{"formula": "LiAgMoO4", "sg": "I-4", "case": "(100) surface, 10.1 Å film", "xc": "HSE06", "calculated smallest valence-to-conduction band gap at the same k-point [eV]": 4.551}
{"formula": "Li6AsSb", "sg": "P-6m2", "case": "(11-20) surface plane, 9.0 Å thick film", "xc": "PBEsol", "calculated smallest valence-to-conduction band gap at the same k-point [eV]": 0.786}
{"formula": "Al6AsSb5", "sg": "C2", "case": "(100) surface plane, 19.3 Å thick film", "xc": "TPSS", "calculated smallest valence-to-conduction band gap at the same k-point [eV]": 0.721}
{"formula": "Al2In2P3As", "sg": "P3m1", "case": "(11-20) surface plane, 8.1 Å thick film", "xc": "HSE06", "calculated smallest valence-to-conduction band gap at the same k-point [eV]": 2.548}
{"formula": "GaCuBeSe3", "sg": "Cm", "xc": "r²SCAN", "calculated smallest valence-to-conduction band gap at the same k-point [eV]": 1.037}
{"formula": "scandium sesquitelluride", "sg": "Immm", "case": "(010) surface plane, 14.4 Å thick film", "xc": "HISS", "calculated smallest valence-to-conduction band gap at the same k-point [eV]": 1.388}
{"formula": "In2Cu2MgS5", "sg": "Cm", "xc": "HLE16", "calculated smallest valence-to-conduction band gap at the same k-point [eV]": 1.139}
{"formula": "MgSn7O8", "sg": "Amm2", "case": "sheet, 1 layer", "xc": "sX-LDA", "calculated smallest valence-to-conduction band gap at the same k-point [eV]": 3.116}
{"formula": "BiLi9Sb2", "sg": "Immm", "case": "(001) surface plane, 13.9 Å thick film", "xc": "LAK", "calculated smallest valence-to-conduction band gap at the same k-point [eV]": 1.036}
{"formula": "NaK4At5", "sg": "R-3m", "case": "(11-20) surface plane, 5.0 Å thick film", "xc": "PBEsol", "calculated smallest valence-to-conduction band gap at the same k-point [eV]": 3.115}
{"formula": "potassium aurate(III)", "sg": "Cmcm", "case": "(100) surface plane, 10.8 Å thick film", "xc": "HSE06", "calculated smallest valence-to-conduction band gap at the same k-point [eV]": 3.118}
{"formula": "GaInNAs", "sg": "Pmc21", "case": "(110) surface plane, 13.2 Å thick film", "xc": "HSE06", "calculated smallest valence-to-conduction band gap at the same k-point [eV]": 1.177}
{"formula": "MgBaO2", "sg": "P4/nmm", "case": "(100) surface plane, 7.8 Å thick film", "xc": "PBEsol+D3", "calculated smallest valence-to-conduction band gap at the same k-point [eV]": 2.833}
{"formula": "dirubidium oxide", "sg": "R-3m", "case": "(11-20) surface plane, 8.3 Å thick film", "xc": "HSE06", "calculated smallest valence-to-conduction band gap at the same k-point [eV]": 1.258}
{"formula": "iron tetraphosphide", "case": "thin (110)-oriented layer, roughly 9 angstroms thick", "xc": "HSE12", "calculated smallest valence-to-conduction band gap at the same k-point [eV]": 2.179}
{"formula": "In3Al2N4As", "sg": "R3m", "case": "(11-20) surface, 3.5 Å film", "xc": "HSEsol", "calculated smallest valence-to-conduction band gap at the same k-point [eV]": 2.518}
{"formula": "CsClF6", "sg": "R-3", "case": "(11-20) surface plane, 15.8 Å thick film", "xc": "HSEsol", "calculated smallest valence-to-conduction band gap at the same k-point [eV]": 4.441}
{"formula": "TiHf2SiC4", "sg": "P3m1", "case": "(11-20) surface plane, 8.5 Å thick film", "xc": "r²SCAN", "calculated smallest valence-to-conduction band gap at the same k-point [eV]": 1.096}
{"formula": "lithium borocarbide", "sg": "P63/mmc", "case": "(11-20) surface plane, 6.9 Å thick film", "xc": "HSE06@PBE", "calculated smallest valence-to-conduction band gap at the same k-point [eV]": 1.729}
{"formula": "In4SnTe5", "sg": "I4/mmm", "case": "(100) surface, 4.4 Å film", "xc": "HSE06", "calculated smallest valence-to-conduction band gap at the same k-point [eV]": 1.228}
{"formula": "calcium zirconium oxide", "case": "thin (010)-oriented layer, ≈10-Å-thick layer with the outermost Ca substituted by Sr, indices in the ordered crystal's lattice basis", "xc": "mBEEF", "calculated smallest valence-to-conduction band gap at the same k-point [eV]": 1.486}
{"formula": "rock-salt lead(II) telluride", "sg": "Fm-3m", "case": "(110) surface plane, 13.7 Å thick film", "xc": "PBE0@PBE", "calculated smallest valence-to-conduction band gap at the same k-point [eV]": 1.952, "observed": "bulk PbTe (rocksalt, Fm-3m): smallest direct gap 0.32 eV (300 K)"}
{"formula": "Cd5STe4", "sg": "Cm", "case": "(010) surface plane, 4.5 Å thick film", "xc": "HSE06", "calculated smallest valence-to-conduction band gap at the same k-point [eV]": 2.802}
{"formula": "Rb2MgHF3", "sg": "Immm", "xc": "LDA", "calculated smallest valence-to-conduction band gap at the same k-point [eV]": 4.843}
{"formula": "CuIrS2", "sg": "C2/m", "xc": "HSE06", "calculated smallest valence-to-conduction band gap at the same k-point [eV]": 1.802}
{"formula": "Ti2ZrSiO8", "sg": "Cmmm", "xc": "HISS", "calculated smallest valence-to-conduction band gap at the same k-point [eV]": 4.295}
{"formula": "Be2Y2SiO7", "sg": "P-421m", "case": "(100) surface, 3.6 Å film", "xc": "HISS", "calculated smallest valence-to-conduction band gap at the same k-point [eV]": 6.036}
{"formula": "zinc(II) oxide", "sg": "I4/m", "case": "(110) surface plane, 17.4 Å thick film", "xc": "HSE06", "calculated smallest valence-to-conduction band gap at the same k-point [eV]": 2.935, "observed": "bulk ZnO (P63mc): band gap 3.37 eV (300 K)"}
{"formula": "ZnHgTe2", "sg": "Pmn21", "xc": "HISS+SOC", "calculated smallest valence-to-conduction band gap at the same k-point [eV]": 0.887}
{"formula": "In2TeS4", "sg": "I4/m", "xc": "HSE06", "calculated smallest valence-to-conduction band gap at the same k-point [eV]": 2.633}
{"formula": "double perovskite lanthanum zinc titanate", "case": "(010) surface plane, 11.2 Å thick film", "xc": "HSE06", "calculated smallest valence-to-conduction band gap at the same k-point [eV]": 4.767, "observed": "bulk La2ZnTiO6 (P21/c): band gap 3.9 eV (powder, diffuse reflectance)"}
{"formula": "Zn3CdSe2Te2", "sg": "R3m", "xc": "HSE06", "calculated smallest valence-to-conduction band gap at the same k-point [eV]": 1.461}